DFT results

intermetallic ZrRhAl5 (P4/mmm), biaxial ε∥ = -2.4%, (100) plane by vdW-DF3-opt2 → V/N 16 Å³ per atom
indium gallium aluminum antimonide InGa3Al3Sb7 (R3m) by hybrid DFT (HSE06) (remark: doubtful: it includes the strain energy of another functional's geometry) → formation energy -0.3 eV atom⁻¹
α-PbO2-type germanium oxide (Pbcn), biaxial ε∥ = -2%, (010) plane by MS-B86bl → V/N 9 Å³ per atom; vs lab value: unstrained GeO2 (P42/mnm): volume = 9.22 Å³/atom (diffraction)
silver cadmium aluminum sulfide AgCd2AlS4 (Ama2) by hybrid DFT (HSE06) → formation energy -0.8 eV atom⁻¹
Cu7Cd (Fm-3m), at 10 GPa by WC → density of states within about 0.2 eV of the Fermi energy 0.303 states/eV per atom
V4CrMn (P4/mmm), +2.4% biaxial strain in the (100) plane, other dimensions held by DFT (r2SCAN) → nearest-neighbor distance averaged over all atoms 2.521 angstrom, d_min(Cr–first shell) 2.528 angstrom, longest Cr bond length in the first coordination shell 2.528 angstrom
intermetallic Fe5PtPdNi (Amm2), biaxial ε∥ = +0.5%, (001) plane by MACE-MPA-0 (machine-learned potential) → V/N 13 Å³ per atom
Mg2Hg2S3Te (Pmmm) by hybrid DFT (HSE06) → calculated electronic band gap 0.0 eV
TeSe (F-43m) by DFT (PBEsol) → density of states within about 0.2 eV of the Fermi energy 0.957 states/eV per atom, Fermi-surface average of vF 4.737 10⁵ m/s, relative energy E_rel (reference: P1 structure) 507.7 meV/atom
C6H10INPbS2 (P-1) by HSE06+D3 → V/N 13 Å³ per atom
AuSe2Br6 (P-1), at 4 GPa by r2SCAN+D3(BJ) → lattice parameter a 3.890 angstrom, b lattice parameter 7.489 angstrom, unit-cell parameter c 8.556 angstrom, crystallographic density Dx 5.906 g/cc, nearest-neighbor distance averaged over all atoms 2.401 angstrom, d_min(Br–first shell) 2.324 angstrom
intermetallic Hf5Bi4 (I4/m) by MACE-MPA-0 (machine-learned potential) → formation energy -0.2 eV atom⁻¹
cubic Laves phase Ni2La by DFT (r2SCAN) → crystallographic density Dx 8.717 g/cc, nearest-neighbor distance averaged over all atoms 2.733 angstrom, lattice parameter a 7.310 angstrom, average La-site bond length (16 nearest neighbors) 3.064 angstrom; vs lab value: a = 7.247 Å (diffraction)
Zr3GeP (P-1) by DFT (PBEsol) → density of states within about 0.4 eV of the Fermi energy 0.538 states/eV per atom, energy per atom referenced to the Cmcm atomic arrangement 103.6 meV/atom
barium zirconium bismuth oxide Ba2ZrBiO6 (P21/c) by DFT (PBEsol) → average Ba-site bond length (8 nearest neighbors) 2.888 angstrom
Ti4Ge3O (Cmmm) by MGGAC → density of states within about 0.2 eV of the Fermi energy 0.639 states/eV per atom